Calculated properties

We ran hybrid DFT (HSE06) on CrCdInF6 [P312] and found that its mean atomic volume is 18 Å3/atom.
When AlB7N8 [P3m1] (-1% biaxial strain in the (0001) plane) is calculated with DFT (PBEsol), the mean atomic volume is 6 Å3/atom.
When Ca3Zn [Pm-3m] is calculated with DFT (r2SCAN), the mean atomic volume is 32 Å3/atom.
When La2Pd2GeAs [P-6m2] (at 2 GPa) is calculated with BEEF-vdW, the mean atomic volume is 23 Å3/atom.
When Sn3Ge2S10 [P-3m1] is calculated with rVV10, the mean atomic volume is 22 Å3/atom.
We ran DFT (r2SCAN) on PdSiGe [Pmn21] and found that its mean atomic volume is 17 Å3/atom.
Experiment gives PrAlO3 (R-3c) a volume of 10.78 Å³/atom (diffraction). We ran PBEsol+U on praseodymium aluminate [R-3c] and found that its mean atomic volume is 11 Å3/atom.
We ran DFT (PBEsol) on Li2SiSe3 [Imm2] and found that its mean atomic volume is 22 Å3/atom.
When SnCl3 [C2/m] is calculated with DFT (LDA), the mean atomic volume is 31 Å3/atom.
We ran DFT (PBEsol) on Sc2HgIn [Fm-3m] and found that its mean atomic volume is 21 Å3/atom.
When Hg4ZnS2Se3 [Imm2] is calculated with r2SCAN+SOC, the mean atomic volume is 26 Å3/atom.
When SnSe2 (P-3m1) is measured, the volume is 25.73 Å³/atom (diffraction). We ran r2SCAN+D3(BJ) on CdI2-type tin diselenide and found that its mean atomic volume is 26 Å3/atom.